DFT results

| Compound | Symmetry | System | experiment | Method | Remark | Volume per atom [Å^3/atom] |
|---|---|---|---|---|---|---|
| anti-ThCr2Si2-type Dy2BiO2 | - | at a pressure of 2.5 GPa | - | MACE-MPA-0 (machine-learned potential) | - | 20.0 |
| PdAgSn | No. 99 | at a pressure of 4 GPa | - | PET-MAD-S 1.6 (machine-learned potential) | - | 17.6 |
| V2Ir3Zn | No. 123 | - | - | PET-MAD-S 1.6 (machine-learned potential) | - | 13.7 |
| Ti6CrOsRu4 | No. 71 | - | - | HSE06 | doubtful | 14.5 |
| stannic selenide (SnSe2) | No. 227 | - | SnSe2 (P-3m1): volume = 25.64 Å³/atom (diffraction) | r²SCAN | - | 27.2 |
| Al7As4Sb3 | R3 | - | - | r²SCAN | - | 25.5 |
| Ti2BiSb3 | No. 42 | under biaxial strain of +1% in the (001) plane | - | vdW-DF | - | 24.8 |
| HfZrSi2O8 | No. 8 | - | - | GGA-PBEsol | - | 12.0 |
| Co4CuSe8 | No. 216 | under biaxial strain of +0.5% in the (111) plane | - | r²SCAN | - | 18.6 |
| CoPdSi | P4/nmm | - | - | MS-PBEl | - | 12.4 |
| PdS2Br6 | P-1 | - | - | SCAN+rVV10 | - | 28.2 |
| HfNbGaC | No. 6 | - | - | PET-MAD-S 1.6 (machine-learned potential) | - | 15.2 |
| C6H2F4O2 | No. 14 | at a pressure of 1.5 GPa | - | MACE-MPA-0+D3(BJ) (machine-learned potential) | doubtful: it relaxed to a cell whose proportions differ from the given one's by over 8% | 9.9 |
| Pd4Al | No. 87 | - | - | MS-PBEl | - | 14.5 |
| PdAu3Sn6 | No. 156 | under biaxial strain of -0.8% in the (0001) plane | - | GGA-PBEsol | - | 22.9 |
| In2PAs | No. 123 | - | - | GFN1-xTB (tight binding) | - | 19.6 |
| MoTlBr6 | No. 225 | - | - | GGA-PBEsol | - | 45.2 |
| MnFeSn | No. 62 | - | - | GGA-PBEsol | - | 14.5 |
| Pd6Ni | C2/m | - | - | r²SCAN | - | 14.5 |
| NiCo2Ge2 | No. 127 | at a pressure of 20 GPa | - | PET-OMat-S (machine-learned potential) | - | 11.3 |
| CuCdAlTe3 | No. 8 | - | - | r²SCAN | - | 29.8 |
| IrSnS4 | No. 10 | - | - | r²SCAN+D3(BJ) | - | 19.2 |
| Ba2Ag2ZrSe4S | No. 8 | - | - | SevenNet-0 (machine-learned potential) | - | 27.1 |
| Cu2ZnBr2I2 | No. 1 | - | - | r²SCAN | - | 28.4 |
| Zn3HgSe4 | No. 42 | chemically ordered, Amm2 | - | GGA-PBEsol | - | 23.9 |
| MgSnAs2 | No. 8 | - | - | r²SCAN | - | 27.7 |
| ScHf2TaC4 | P2/m | - | - | GGA-PBEsol | - | 11.8 |
| Cu3AgNb4O12 | No. 1 | - | - | r²SCAN | - | 11.3 |
| Mg2CuAl | No. 194 | - | - | EAM (force field) | - | 19.2 |
| Hf4Pt4TlInSb2 | No. 82 | - | - | HSE06 | - | 21.2 |
| Cu4Rh2NiAl7 | No. 12 | - | - | GGA-PBEsol | - | 12.8 |
| Sc4Pt2PdNi | No. 166 | - | - | GGA-PBEsol | - | 16.9 |